{"compound": "La3Al5O12", "space_group": "Ia-3d", "method": "HSE", "calculated smallest valence-to-conduction band separation at the same k-point [eV]": 5.24, "mass density [g/cm3]": 5.21, "formation energy with respect to competing phases [meV atom⁻¹]": 55}
{"compound": "Cs2CdSiO4", "space_group": "Pca2_1, No. 29", "method": "HSE", "calculated smallest valence-to-conduction band separation at the same k-point [eV]": 4.71}
{"compound": "CdBe4Te5", "space_group": "I-4m2, No. 119", "method": "HSE", "calculated smallest valence-to-conduction band separation at the same k-point [eV]": 2.48}
{"compound": "cubic ZrOS", "method": "HSE", "calculated smallest valence-to-conduction band separation at the same k-point [eV]": 4.24}
{"compound": "GeRe2O6", "space_group": "P-31m, No. 162", "method": "HSE", "calculated smallest valence-to-conduction band separation at the same k-point [eV]": 1.08, "calculated band-gap energy (incl. SOC) [eV]": 0.69}
{"compound": "Al4Rh2O9", "space_group": "P63/mmc", "method": "HSE", "calculated smallest valence-to-conduction band separation at the same k-point [eV]": 4.03, "calculated band-gap energy (incl. SOC) [eV]": 4.01, "mass density [g/cm3]": 5.32, "formation energy with respect to competing phases [meV atom⁻¹]": 64}
{"compound": "CdSb2", "space_group": "Pna2_1, No. 33", "method": "HSE", "calculated smallest valence-to-conduction band separation at the same k-point [eV]": 1.19}
{"compound": "InGaAsP", "space_group": "R3m, No. 160", "method": "HSE", "calculated smallest valence-to-conduction band separation at the same k-point [eV]": 0.71, "calculated band-gap energy (incl. SOC) [eV]": 0.59}
{"compound": "scheelite-type DyVO4", "method": "HSE", "remark": "4f levels left out", "calculated smallest valence-to-conduction band separation at the same k-point [eV]": 4.36, "measured": "DyVO4 (I41/amd): band gap 3.65 eV (powder, diffuse reflectance)"}
{"compound": "SrSn4Te5", "space_group": "I4, No. 79", "method": "HSE", "calculated smallest valence-to-conduction band separation at the same k-point [eV]": 1.00}
{"compound": "MgP8Te", "space_group": "P2_1/m, No. 11", "method": "HSE", "calculated smallest valence-to-conduction band separation at the same k-point [eV]": 0.88, "calculated band-gap energy (incl. SOC) [eV]": 0.87}
{"compound": "YMgAgPo3", "space_group": "R3m, No. 160", "method": "HSE", "calculated smallest valence-to-conduction band separation at the same k-point [eV]": 1.46}
{"compound": "Sr5As4", "space_group": "Cmce, No. 64", "method": "r2SCAN+rVV10", "calculated smallest valence-to-conduction band separation at the same k-point [eV]": 1.04}
{"compound": "Cd4SnGe2SiAs8", "space_group": "P2, No. 3", "method": "HSE", "calculated smallest valence-to-conduction band separation at the same k-point [eV]": 0.68}
{"compound": "Zn2SnSiAs4", "space_group": "I-4, No. 82", "method": "HSE", "calculated smallest valence-to-conduction band separation at the same k-point [eV]": 1.35, "calculated band-gap energy (incl. SOC) [eV]": 1.23, "mass density [g/cm3]": 5.09, "formation energy with respect to competing phases [meV atom⁻¹]": 7}
{"compound": "K3V4O10(BO3)", "space_group": "P3, No. 143", "method": "HSEsol", "calculated smallest valence-to-conduction band separation at the same k-point [eV]": 3.74, "mass density [g/cm3]": 2.92, "formation energy with respect to competing phases [meV atom⁻¹]": 35}